Calculated properties

CuAuSn6 in R-3 was studied in PBEsol (remark: without LO-TO splitting), where its highest Γ-point phonon frequency equals 194 cm^-1.

BaPbHgO2I2 in Cm was studied in MACE-MPA-0+D3(BJ) (machine-learned potential) (remark: without LO-TO splitting), where its highest Γ-point phonon frequency equals 484 cm^-1.

Within PBEsol, SrZnO2 in R-3m (remark: without LO-TO splitting) is found to have a highest Γ-point phonon frequency of 752 cm^-1.

Within GFN1-xTB (tight binding), In3Ga2BAs6 in P3m1 (remark: without LO-TO splitting) is found to have a highest Γ-point phonon frequency of 554 cm^-1.

LiAgPbSe2 in P2/c was studied in PET-OMat-S (machine-learned potential) (remark: without LO-TO splitting), where its highest Γ-point phonon frequency equals 255 cm^-1.

RbNaPb2Bi2 in P3m1 was studied in PET-OMat-S (machine-learned potential) (remark: without LO-TO splitting), where its highest Γ-point phonon frequency equals 127 cm^-1.

Within PET-MAD-S 1.6 (machine-learned potential), Ag3Al5 in Pmmm (remark: without LO-TO splitting) is found to have a highest Γ-point phonon frequency of 304 cm^-1.

Ba4PtP in P2/m was studied in PET-OMat-S (machine-learned potential) (remark: without LO-TO splitting), where its highest Γ-point phonon frequency equals 202 cm^-1.

Within SevenNet-0+D3(BJ) (machine-learned potential), TaCl3Br in C2/m (remark: without LO-TO splitting) is found to have a highest Γ-point phonon frequency of 347 cm^-1.

Pb5Se4Te in P63/mmc was studied in PET-OMat-S (machine-learned potential) (remark: without LO-TO splitting), where its highest Γ-point phonon frequency equals 130 cm^-1.

C24H12Cl4N4O2S8 in P-1 (at 0.5 GPa) was studied in r2SCAN+D3(BJ) (remark: without LO-TO splitting), where its highest Γ-point phonon frequency equals 3283 cm^-1.

In8Sb2AsP3 in Pm was studied in PET-MAD-S 1.6 (machine-learned potential) (remark: without LO-TO splitting), where its highest Γ-point phonon frequency equals 239 cm^-1.

Fr4CuBr3 in Cmmm was studied in PBEsol (remark: without LO-TO splitting), where its highest Γ-point phonon frequency equals 79 cm^-1.

Within PET-OMat-S (machine-learned potential), Ti2Ir2Co2ZnGa in P-4m2 (remark: without LO-TO splitting) is found to have a highest Γ-point phonon frequency of 299 cm^-1.

Within PET-OMat-S (machine-learned potential), CoPt2Pd in P4/mmm (remark: without LO-TO splitting) is found to have a highest Γ-point phonon frequency of 234 cm^-1.

Within SevenNet-0 (machine-learned potential), Y2Hf2Co3 in R-3m (remark: doubtful: it relaxed to a cell whose proportions differ from the given one's by over 8%; without LO-TO splitting) is found to have a highest Γ-point phonon frequency of 182 cm^-1.

BaSbS2F in P21/c was studied in rVV10 (remark: without LO-TO splitting), where its highest Γ-point phonon frequency equals 371 cm^-1.

Within PBEsol, Co2PtAl4 in R-3m (remark: without LO-TO splitting) is found to have a highest Γ-point phonon frequency of 382 cm^-1.

HfTaGaC in P-3m1 was studied in PET-MAD-S 1.6 (machine-learned potential) (remark: without LO-TO splitting), where its highest Γ-point phonon frequency equals 600 cm^-1.

Within PET-OMat-S (machine-learned potential), CaPdAgSn2 in I-4m2 (remark: without LO-TO splitting) is found to have a highest Γ-point phonon frequency of 182 cm^-1.

Zn3SiS2F6 in P-3m1 was studied in SevenNet-l3i5+D3(BJ) (machine-learned potential) (remark: without LO-TO splitting), where its highest Γ-point phonon frequency equals 707 cm^-1.

Within PET-OMat-S (machine-learned potential), FeCuSb2O6 in R3 (remark: without LO-TO splitting) is found to have a highest Γ-point phonon frequency of 609 cm^-1.

HfTaO4 in P-421m was studied in PET-OMat-S (machine-learned potential) (remark: without LO-TO splitting), where its highest Γ-point phonon frequency equals 637 cm^-1.

Within r2SCAN, H-type La2Si2O7 in P-1 (+0.75% uniaxial strain along [010]) (remark: without LO-TO splitting) is found to have a highest Γ-point phonon frequency of 1029 cm^-1.

Nb5WV4 in P4/mmm was studied in PBEsol (remark: without LO-TO splitting), where its highest Γ-point phonon frequency equals 250 cm^-1.

Ta8Ni in I4/mmm was studied in MACE-MPA-0 (machine-learned potential) (remark: without LO-TO splitting), where its highest Γ-point phonon frequency equals 142 cm^-1.

C9H5F3MoO3 in P1 (at 4 GPa) was studied in rVV10 (remark: without LO-TO splitting), where its highest Γ-point phonon frequency equals 3243 cm^-1. Measurements on C9H5F3MoO3 (P1) at ambient pressure find a highest zone-centre phonon of 3126 cm⁻¹ (ATR infrared spectroscopy).

ScCa2TaO6 in Fm-3m was studied in PBEsol (remark: without LO-TO splitting), where its highest Γ-point phonon frequency equals 909 cm^-1.

PtGe2SeTe2 in Imm2 was studied in PET-OMat-S (machine-learned potential) (remark: without LO-TO splitting), where its highest Γ-point phonon frequency equals 246 cm^-1.

C3H6NSb in C2/c was studied in rVV10 (remark: without LO-TO splitting), where its highest Γ-point phonon frequency equals 3091 cm^-1.

Within PBEsol, TiCoGe in P63/mmc (remark: without LO-TO splitting) is found to have a highest Γ-point phonon frequency of 352 cm^-1.

Within PET-OMat-S+D3(BJ) (machine-learned potential), ZrTeBrI in R3m (remark: without LO-TO splitting) is found to have a highest Γ-point phonon frequency of 252 cm^-1.